We ran HSE on K2BaTa2O7 in I4/mmm (at 16 GPa) (remark: without LO-TO splitting) and found that its highest-frequency Γ mode without LO–TO splitting is 901 1/cm.
When TaPt5 in Cmmm is calculated with EAM (force field) (remark: without LO-TO splitting), the highest-frequency Γ mode without LO–TO splitting is 160 1/cm.
We ran HSE on NbPd2 in Immm (at 6 GPa) (remark: without LO-TO splitting) and found that its highest-frequency Γ mode without LO–TO splitting is 210 1/cm.
We ran PET-OMAD-S (machine-learned potential) on CdIn2PbAs4 in I-42m (remark: without LO-TO splitting) and found that its highest-frequency Γ mode without LO–TO splitting is 217 1/cm.
When TaAs2 in P6422 is calculated with HSE (remark: without LO-TO splitting), the highest-frequency Γ mode without LO–TO splitting is 219 1/cm. As measured, TaAs2 (C2/m) has a highest zone-centre phonon of 286 cm⁻¹ (by Raman scattering, on a single crystal).
We ran r²SCAN on AgZnAsO4 in I-4 (remark: without LO-TO splitting) and found that its highest-frequency Γ mode without LO–TO splitting is 831 1/cm.
When Ba2Co3S5 in Cmmm is calculated with GGA-PBEsol (remark: not the ground state; doubtful: it relaxed to a cell whose proportions differ from the given one's by over 8%; without LO-TO splitting), the highest-frequency Γ mode without LO–TO splitting is 427 1/cm.
When Hg6SSe5 in P3m1 is calculated with Stillinger-Weber (force field) (remark: without LO-TO splitting), the highest-frequency Γ mode without LO–TO splitting is 334 1/cm.
When Co4Al3Si in P4/mmm is calculated with r²SCAN (remark: without LO-TO splitting), the highest-frequency Γ mode without LO–TO splitting is 421 1/cm.
We ran PET-OMat-S (machine-learned potential) on LaNiO2 in P4/mmm (-0.8% biaxial strain in the (001) plane) (remark: without LO-TO splitting) and found that its highest-frequency Γ mode without LO–TO splitting is 553 1/cm.
When Ru3ZnSi2 in P4/mmm is calculated with PET-MAD-S 1.6 (machine-learned potential) (remark: without LO-TO splitting), the highest-frequency Γ mode without LO–TO splitting is 394 1/cm.
We ran PET-OMAD-S (machine-learned potential) on AgCuAl2Se4 in I-42m (remark: without LO-TO splitting) and found that its highest-frequency Γ mode without LO–TO splitting is 374 1/cm.
We ran GGA-PBEsol on V7Ge in Pm-3 (remark: without LO-TO splitting) and found that its highest-frequency Γ mode without LO–TO splitting is 318 1/cm.
We ran EAM (force field) on MoPt3Cu2 in P4/mmm (remark: without LO-TO splitting) and found that its highest-frequency Γ mode without LO–TO splitting is 224 1/cm.
We ran rVV10 on TaWSe3S in Pm (-0.75% biaxial strain in the (001) plane) (remark: without LO-TO splitting) and found that its highest-frequency Γ mode without LO–TO splitting is 347 1/cm.
We ran r²SCAN on GaAl2BP4 in Pmm2 (remark: without LO-TO splitting) and found that its highest-frequency Γ mode without LO–TO splitting is 645 1/cm.
When BeZn4Se3Te2 in Imm2 is calculated with PET-OMat-S (machine-learned potential) (remark: without LO-TO splitting), the highest-frequency Γ mode without LO–TO splitting is 470 1/cm.
We ran GGA-PBEsol on MgZr2Al in I4/mmm (remark: without LO-TO splitting) and found that its highest-frequency Γ mode without LO–TO splitting is 307 1/cm.
When CuAlCl4 in I-4 is calculated with DFT-LDA (remark: without LO-TO splitting), the highest-frequency Γ mode without LO–TO splitting is 475 1/cm.
When ScPd5P in P4/mmm is calculated with SevenNet-l3i5 (machine-learned potential) (remark: without LO-TO splitting), the highest-frequency Γ mode without LO–TO splitting is 329 1/cm.
We ran r²SCAN on InAl4N3As2 in R3m (remark: without LO-TO splitting) and found that its highest-frequency Γ mode without LO–TO splitting is 718 1/cm.
When MgNbI4 in R-3m is calculated with rVV10 (remark: without LO-TO splitting), the highest-frequency Γ mode without LO–TO splitting is 291 1/cm.
We ran PET-MAD-S 1.6 (machine-learned potential) on RaAu2Cl6 in Immm (remark: without LO-TO splitting) and found that its highest-frequency Γ mode without LO–TO splitting is 308 1/cm.
We ran GGA-PBEsol on WRu3N4 in Pmm2 (remark: without LO-TO splitting) and found that its highest-frequency Γ mode without LO–TO splitting is 712 1/cm.
When HfTiNbGe in P4mm (on the lattice of HfTiNbSn) is calculated with r²SCAN (remark: without LO-TO splitting), the highest-frequency Γ mode without LO–TO splitting is 221 1/cm.
When LuNi2Si2 in I4/mmm (+2% uniaxial strain along [100], other dimensions held) is calculated with GGA-PBEsol (remark: without LO-TO splitting), the highest-frequency Γ mode without LO–TO splitting is 424 1/cm.
When BC8 Si is calculated with SG4 (remark: without LO-TO splitting), the highest-frequency Γ mode without LO–TO splitting is 478 1/cm. As measured, Si (Fd-3m) has a highest zone-centre phonon of 521 cm⁻¹ (at room temperature, by Raman spectroscopy).
When Ti3HfC2N2 in Cmmm is calculated with GFN1-xTB (tight binding) (remark: without LO-TO splitting), the highest-frequency Γ mode without LO–TO splitting is 622 1/cm.
When MgHg4STe4 in Imm2 is calculated with r²SCAN (remark: without LO-TO splitting), the highest-frequency Γ mode without LO–TO splitting is 306 1/cm.
We ran HISS on V2Mn in I4/mmm (-1.5% biaxial strain in the (110) plane, other dimensions held) (remark: without LO-TO splitting) and found that its highest-frequency Γ mode without LO–TO splitting is 438 1/cm.
When TaRh3 in P63/mmc (on the lattice of WRh3) is calculated with HSE (remark: without LO-TO splitting), the highest-frequency Γ mode without LO–TO splitting is 286 1/cm.
When Ta3InB in Pm-3m is calculated with GGA-PBEsol (remark: without LO-TO splitting), the highest-frequency Γ mode without LO–TO splitting is 715 1/cm.